NaInSnF6 [P312]; TASK; hole mass (harmonic mean over directions) 1.829 m_e
ordered Mg0.25Zn0.75Se0.25Te0.75 [R3m, no. 160]; DFT-PBEsol; hole mass (harmonic mean over directions) 0.230 m_e; shear modulus (Hill average) 21.00 GPa; Young's modulus (Hill average) 55.21 GPa; elastic constant C11 85.28 GPa; elastic constant C12 36.03 GPa
Sc2SbPO6 [R3m, no. 160]; WC; formation energy -2.57 eV per atom
LaMoN3 [P21/m], -2% biaxial strain in the (001) plane; DFT (r2SCAN); volume 16.6 Å³ per atom
Ru5Ni2Ge4 [P3m1, no. 156]; DFT-PBEsol; density of states within about 0.4 eV of the Fermi level 0.774 states/eV per atom
V4W3 [I4/mmm, no. 139]; OFR2; density of states within about 0.2 eV of the Fermi level 1.063 states/eV per atom
ordered Cs0.5K0.5HBr2 [I422, no. 97]; DFT-PBEsol; volume 30.9 Å³ per atom
cobalt pyrovanadate (Co2V2O7) [C2/c, no. 15]; PET-OMat-S (machine-learned potential); lowest optical phonon at the zone centre (negative if imaginary) 78.67 cm⁻¹
Cr2B [I4/mcm], +2% uniaxial strain along [001]; SevenNet-0 (machine-learned potential); energy relative to the unstrained cell 2.747 meV/atom; uniaxial stress, positive in tension 4.562 GPa
Cd3Zn3S2Se4 [P3m1, no. 156]; hybrid DFT (HSE06); calculated smallest direct gap 1.878 eV
HfTi2Al2N5 [R-3m, no. 166]; hybrid DFT (HSE06); formation energy -1.51 eV per atom
MgLu2O4 [Cmce, no. 64]; DFT (r2SCAN) (remark: doubtful); hole mass (harmonic mean over directions) 2.039 m_e
MnFe2Ni8 [C2/m, no. 12], uniaxial [100] strain of +2.4%; DFT-PBEsol; density of states within about 0.4 eV of the Fermi level 1.127 states/eV per atom; spin polarisation near the Fermi level -33.81 %; largest spin moment on one atom 3.134 μB; energy relative to the unstrained cell 4.523 meV/atom; uniaxial stress, positive in tension 5.313 GPa
MnPd9Au2 [P4/mmm, no. 123]; DFT-PBEsol; calculated band gap 0.00 eV
Co2Cu3Au3 [P2/m, no. 10]; DFT (r2SCAN); mean distance from the Co site to its 12 nearest neighbours 2.658 Å
Na3PS4 [Pmn21]; hybrid DFT (HSE06); volume 26.0 Å³ per atom; vs lab value: Na3PS4 (P-421c): volume 21.44 Å³/atom (300 K, diffraction)